1. lanthanum orthoferrite (LaFeO3): r2SCAN+U formation energy from the elements -2.8 eV atom⁻¹; vs experiment: formation enthalpy -1351 kJ/mol (compiled experimental thermochemistry)
2. iron(II) aluminate (FeAl2O4) (Fd-3m): r2SCAN+D3 (remark: D3 may have made this false) formation energy from the elements -2.8 eV atom⁻¹; vs experiment: formation enthalpy -470 kcal/mol (298 K)
3. zircon-type terbium orthophosphate: vdW-DF-cx formation energy from the elements -3.1 eV atom⁻¹; vs experiment: formation enthalpy -1969 kJ/mol (powder, 298.15 K, oxide-melt solution calorimetry)
4. ThSi2-type barium digermanide: AM05 formation energy from the elements -0.5 eV atom⁻¹
5. γ-silicon nitride (Fd-3m): r2SCAN+rVV10 formation energy from the elements -1.2 eV atom⁻¹; vs experiment: formation enthalpy -776 kJ/mol, or -1.149 eV/atom (powder, oxide melt drop solution calorimetry)
6. 1T-zirconium diselenide: r2SCAN formation energy from the elements -1.6 eV atom⁻¹
7. cubic Laves phase Pt2Gd: BEEF-vdW formation energy from the elements -1.1 eV atom⁻¹; vs experiment: formation enthalpy -299.9 kJ/mol (powder, direct synthesis calorimetry)
8. rhombohedral boron carbide: MACE-MPA-0 (a learned potential that was trained on PBE), at its own relaxed structure and not DFT's formation energy from the elements 0.0 eV atom⁻¹; vs experiment: formation enthalpy -71 kJ/mol (298 K)
9. ScOs2 (P63/mmc): BEEF-vdW formation energy from the elements -0.4 eV atom⁻¹
10. alpha-bismuth trioxide: r2SCAN formation energy from the elements -1.3 eV atom⁻¹; vs experiment: formation enthalpy -577 kJ/mol (298 K)
11. C15 Mo2Hf: r2SCAN+D3 formation energy from the elements -0.2 eV atom⁻¹; vs experiment: formation enthalpy -19.2 kJ/mol (powder, high-temperature direct synthesis calorimetry)
12. Cu4KAsS4 (P2_1): HSEsol formation energy from the elements -0.5 eV atom⁻¹